crystal & space group & case & theory & volume per atom [Å³/atom] & observed \\
\hline
Pb$_5$SnS$_6$ & #12 & - & PBEsol & 25.3 & - \\
Ni$_3$Sn$_2$Sb$_2$ & #8 & - & PBEsol & 17.8 & - \\
ordered NbMo$_{0.5}$W$_{0.5}$SSe$_3$ & #6 & 2 + 2 superlattice & GFN1-xTB (tight binding) & 18.0 & - \\
Mg$_3$SbAs & #10 & 1 + 1 superlattice & PBEsol & 23.5 & - \\
AgPb & #123 & 1 + 1 superlattice & SCAN & 23.4 & - \\
bulk Janus 3R-MoSSe & - & - & PBE+D3(BJ) & 18.4 & - \\
PdPtNi$_2$Zn$_4$ & #47 & 1 + 1 superlattice & MACE-MPA-0 (machine-learned potential) & 13.4 & - \\
MgZnSe2 & Pmc21 & 3 + 3 superlattice & BLYP+D3 & 24.8 & - \\
Sn$_2$CSi & #115 & - & r2SCAN & 21.3 & - \\
ordered Cd$_{0.75}$Hg$_{0.25}$Se$_{0.25}$S$_{0.25}$Te$_{0.5}$ & #156 & 2 + 2 superlattice & PET-MAD-S 1.6 (machine-learned potential) & 31.2 & - \\
Ti2AlN & P63/mmc & - & PBE & 13.2 & - \\
Mg3P2 & Pn-3m & - & PBEsol & 21.4 & volume = 20.75 Å³/atom (diffraction) \\
TiPtSi & #216 & - & LDA & 16.4 & - \\
Cs$_2$CdPbBr$_6$ & #123 & 1 + 1 superlattice & PET-OMAD-S (machine-learned potential) & 36.8 & - \\
wurtzite mercury telluride & #186 & - & Stillinger-Weber (force field) & 33.7 & HgTe (F-43m): volume = 33.85 Å³/atom (diffraction) \\
gold & #225 & - & MACE-MPA-0 (machine-learned potential) & 18.1 & volume = 16.88 Å³/atom (293 K, diffraction) \\